formula  symmetry  case  functional  remark  result  measured
H4Li3Na  Pm-3m  -  PBEsol  -  V/N 9.6 Å3/atom  -
In2GaAs2Sb  P3m1  neutral In vacancy (next to 4 As), 24-atom cell, from the pure elements  PBE  -  formation energy E_f 2.76 eV  -
Ga2SeTe  R3m  2D sheet, 3 layers  PBE+D3(BJ)  doubtful  CBM depth below vacuum 3.86 eV  -
Al2C3Zr5  C2/m  N(C) center (site 1 of 2), 1 in 9  RPBE  doubtful: it includes the strain energy of another functional's geometry  substitutional energy -1.89 eV  -
Hf2SSe3  P3m1  -  r2SCAN+D3(BJ)  -  unit-cell parameter a 3.717 Å; c 12.22 Å  -
AlCuPt2  P4/mmm  Sn(Al) center, 25% Sn  MS2  -  DOS near EF (about ±0.4 eV) 0.225 states/eV per atom  -
NaCl-type calcium telluride(110)  -  20.0 Å film  PBEsol  -  CBM depth below vacuum 3.08 eV  CaTe (Fm-3m): electron affinity = 3.53 eV (temperature dependence of conductivity and thermionic emission)
Co6IrPd3  Pm  -  PBEsol  -  average bond length from Ir to its 12 closest atoms 2.600 Å; average bond length from Pd to its 12 closest atoms 2.616 Å  -